First-principles data

Q: What does r²SCAN give for CuMnSbSe4 (space group P222)?
A: The net magnetic moment is 0.0 μB/atom.

Q: What does GGA-PBE give for As1 Gd1 Te1 (space group P-62m, no. 189)?
A: The largest atomic moment is 6.94 μB, the magnetisation is 0.00 T, the size of the spin polarisation at Fermi level is 0.0 % and the lead of parallel spins over the best other order is -2 meV per magnetic atom.

Q: What does r²SCAN give for O3 Rb1 Sb1 (space group R-3, no. 148)?
A: The net magnetic moment is 0.0 μB/atom.

Q: What does r2SCAN+rVV10 give for Cl1 Rh1 Te1 (space group C2/m, no. 12)?
A: The density is 6.33 g/cm³, the energy above competing phases is -39 meV/atom and the cohesive energy is 3.92 eV/atom.

Task: estimate the r2SCANh result for NiAs-type chromium monoantimonide.
Answer: computed band gap 0.0 eV
In the lab, it shows a band gap of 0 eV (a metal, no gap).

Q: What does r2SCAN+D4 give for Bi1 Ir3 Sb2 Zr3 (space group P3m1, no. 156)?
A: The net magnetic moment is 0.0 μB/atom.

Q: What does r²SCAN give for lithium orthothioborate (space group R3c, no. 161)?
A: The density is 1.75 g/cm³ and the cohesive energy is 3.99 eV/atom.

Task: estimate the r²SCAN result for EuPt2Si2 (space group P4/nmm).
Answer: net magnetic moment 0.0 μB/atom